DFT results

Calculations on Sb5BP6 (space group C2/m) with DFT (r2SCAN) yield a V/N of 23.2 Å³ per atom.

With DFT-PBEsol, we obtain for RuPtNi₄Si₆ (space group Pmm2, #25) a V/N of 12.1 Å³ per atom.

Calculations on ordered Pt₂AuSe₁.₅S₁.₅ (space group P3m1, #156) with HSE03 yield a V/N of 19.4 Å³ per atom.

Calculations on LiAu2 (space group Fd-3m) with SevenNet-0 (machine-learned potential) yield a V/N of 19.8 Å³ per atom.

With DFT-PBEsol, we obtain for AuAg6 (space group R-3m) (at 5 GPa) a V/N of 16.2 Å³ per atom.

Experiment gives Ba2CoWO6 (Fm-3m) a volume of 13.30 Å³/atom (diffraction). Calculations on Ba₂CoWO₆ (space group Fm3̄m, #225) with DFT-PBEsol yield a V/N of 12.9 Å³ per atom.

With r²SCAN+D3(BJ), we obtain for ordered Zr₀.₅Hf₀.₅Se₂ (space group P2/m, #10) a V/N of 25.3 Å³ per atom.

Calculations on BaCu₂As₂ (space group P4/nmm, #129) with DFT-PBEsol yield a V/N of 19.2 Å³ per atom.

With DFT (r2SCAN), we obtain for MgCd2Zn4Te7 (space group R3m) (at 2 GPa) a V/N of 29.9 Å³ per atom.

With SevenNet-0 (machine-learned potential), we obtain for FeCo₂Pt₅Ni₂ (space group P2/m, #10) a V/N of 13.4 Å³ per atom.

Calculations on PbZnSSe (space group R3m, #160) (at a pressure of 2 GPa) with r²SCAN+rVV10 yield a V/N of 26.0 Å³ per atom.

With rVV10, we obtain for Ge₂H₆O₂Se (space group Cmcm, #63) a V/N of 13.5 Å³ per atom.

Calculations on Nb₂MoRu (space group P4/mmm, #123) with DFT-PBEsol yield a V/N of 15.9 Å³ per atom.

With SevenNet-l3i5 (machine-learned potential), we obtain for ScIn₂Te₄ (space group Imma, #74) a V/N of 34.7 Å³ per atom.

With DFT-PBEsol, we obtain for Sc₄GaC₂Sb (space group P6̄m2, #187) a V/N of 17.1 Å³ per atom.

With PET-MAD-S 1.6 (machine-learned potential), we obtain for SnSi6C3Ge4 (space group R3m) a V/N of 17.1 Å³ per atom.